| crystal | space group | case | method | volume [Å^3/atom] | expt. |
|---|---|---|---|---|---|
| HP-Bi2O3 | P31c | - | DFT (r2SCAN) | 16.0 | Bi2O3 (P-421c): volume = 16.91 Å³/atom (diffraction) |
| NbRu3 | Pmm2 | - | MACE-MPA-0 (machine-learned potential) | 14.9 | - |
| Zr3Sc2Zn | P4/mmm | - | DFT-LDA | 20.3 | - |
| Cs2TeO4 | I4/mmm | - | PET-OMat-S (machine-learned potential) | 19.2 | - |
| SbScF6 | R-3 | - | DFT (PBEsol) | 18.2 | - |
| ordered Cs0.5Rb0.5GaO2 | I-4 | - | MACE-MPA-0 (machine-learned potential) | 17.8 | - |
| Pd2B | Pnnm | - | optB88-vdW | 13.0 | volume = 12.47 Å³/atom (diffraction) |
| Al2In3NAs4 | Cm | - | hybrid DFT (HSE06) | 23.0 | - |
| Sc2AlSiGe | Imm2 | - | hybrid DFT (HSE06) | 18.0 | - |
| Pd5Li | Cmmm | - | r2SCAN+rVV10 | 14.2 | - |
| TiMoC | R-3m | - | rev-vdW-DF2 | 12.7 | - |
| SrMg2N2 | P-3m1 | - | mBEEF | 14.3 | - |
| O3-NaScO2 | - | - | DFT (PBEsol) | 11.6 | volume = 11.77 Å³/atom (diffraction) |
| NiCu3Mg2 | P-3m1 | - | hybrid DFT (HSE06) | 14.2 | - |
| Na2Rb2SSe | P4mm | - | PET-OMat-S (machine-learned potential) | 34.3 | - |
| ordered Cd0.25Zn0.75S0.25Te0.75 | R3m | - | PET-MAD-S 1.6 (machine-learned potential) | 27.6 | - |
| scheelite ScVO4 | - | biaxially strained by +1.5% in the (001) plane | r2SCAN+D3(BJ) | 10.5 | unstrained ScVO4 (I41/amd): volume = 11.79 Å³/atom (296 K, diffraction) |
| CaMg2La | Fm-3m | - | BLYP | 32.1 | - |
| CaHN | Ama2 | - | hybrid DFT (HSE06) | 11.0 | - |
| ZrPtS3Se | Cm | - | r2SCAN+D3(BJ) | 21.5 | - |
| NiZn2Si | I-4m2 | - | DFT (r2SCAN) | 12.5 | - |
| Si5Sn | P3m1 | - | GFN1-xTB (tight binding) | 23.4 | - |
| La3P2Se | Immm | - | DFT (r2SCAN) | 28.1 | - |
| AgGaGeSe4 | I-4 | -1.2% strain applied along the [100] axis | DFT (PBEsol) | 24.3 | - |